First-principles data

NbWSe5 (space group P2_1/m, monoclinic) | HSE06 | calculated bandgap energy 0.0 eV
Mg3NbAu4 (space group P4/mmm, tetragonal), (001) in-plane biaxial strain of +2% | MS-PBEl | cell volume per atom 17 A^3/atom
ZrSnSSe3, two-dimensional crystal | r2SCAN | calculated E_g^dir 0.821 eV
ScNiLiAl (space group F-43m, cubic) | BLYP | density of states N(E) averaged over approximately E_F ± 0.2 eV 0.998 states/eV per atom | avg. Fermi velocity v_F 2.396 10⁵ m/s
Nb3Sb (space group Pm-3n), +2% uniaxial strain along [001] | WC | density of states N(E) averaged over approximately E_F ± 0.2 eV 0.589 states/eV per atom
ordered HgS0.25Se0.25Te0.5 (space group I-4, tetragonal), (100) in-plane biaxial strain of +0.8% | r2SCAN | cell volume per atom 32 A^3/atom
HfSi3O8 (space group C2/m) | PBEsol | calculated bandgap energy 3.4 eV
beta-tin monosulfide (space group Cmcm, orthorhombic), (010) in-plane biaxial strain of -2% | optB88-vdW | cell volume per atom 25 A^3/atom; vs expt.: unstrained SnS (Pnma): volume 24.31 Å³/atom (diffraction)
La3Pd2Ge2 (space group Immm) | HSE03+SOC | cell volume per atom 26 A^3/atom
C14H8O2 (space group P2_1/c, monoclinic) | HSE06+D3 | minimum distance from O to its nearest neighbors 1.225 Å | longest O–X distance (X = first-shell neighbor) 1.225 Å
C4H9NO4Se (space group Pc) | r2SCAN+D4 | cell volume per atom 10 A^3/atom
Mg2HfGeO6 (space group R3, rhombohedral) | HSE06 (remark: doubtful) | direction-averaged hole mass m_h (harmonic mean) 1.586 mₑ
CoPtAl2 (space group P2_1, monoclinic), under uniaxial strain of +1.5% in the [100] direction | PBEsol | cell volume per atom 13 A^3/atom
Rb2CaMgSb2 (space group P-4m2, tetragonal), under uniaxial strain of -1% in the [001] direction | r2SCAN | cell volume per atom 37 A^3/atom
Chevrel-phase UMo6S8, +3% equibiaxial strain in (10-10), other strain components zero | PBEsol | density of states N(E) averaged over approximately E_F ± 0.4 eV 0.602 states/eV per atom | DOS spin polarization near E_F 65.17 % | E_strain 25.70 meV per atom | direction-averaged in-plane stress σ_ip (positive for tension) 7.247 GPa
ordered Cd0.2Hg0.2Zn0.6Se (space group Imm2, orthorhombic) | r2SCAN | direction-averaged hole mass m_h (harmonic mean) 0.217 mₑ
strontium hexafluorosilicate (SrSiF6) (space group R-3, rhombohedral) | PET-MAD-S 1.6 (machine-learned potential) (remark: doubtful: it relaxed to a cell whose proportions differ from the given one's by over 8%) | formation energy -3.8 eV/atom
C11H12FIN4O3 (space group P1, triclinic), pressure: 0.5 GPa | rVV10 | m_e* 1.87 mₑ
potassium hexafluoroantimonate (KSbF6) (space group R-3, rhombohedral) | HSE06 (remark: without LO-TO splitting) | top zone-centre optical mode 646 cm⁻¹
Fe2CoB2 (space group P4/mbm, tetragonal) | PBEsol+DMFT | largest paramagnetic-state d-shell local moment at long times 0.892 Bohr magnetons | maximum instantaneous local moment of a d shell 1.900 Bohr magnetons | QP mass enhancement 2.329
RuF2Cl2 (space group Cmmm), on the lattice of RuF2Br2 | HSE06 | net magnetization 0.4 μB/atom
Co4AsP3O4 (space group Cm, monoclinic) | PET-MAD-S 1.6 (machine-learned potential) | K_0 159 GPa
high cristobalite (silica) | SevenNet-0 (machine-learned potential) | cell volume per atom 17 A^3/atom; vs expt.: volume 15.04 Å³/atom (diffraction)
Ta6CrOsRu4 (space group Immm) | v2-sregTM | density of states N(E) averaged over approximately E_F ± 0.4 eV 0.873 states/eV per atom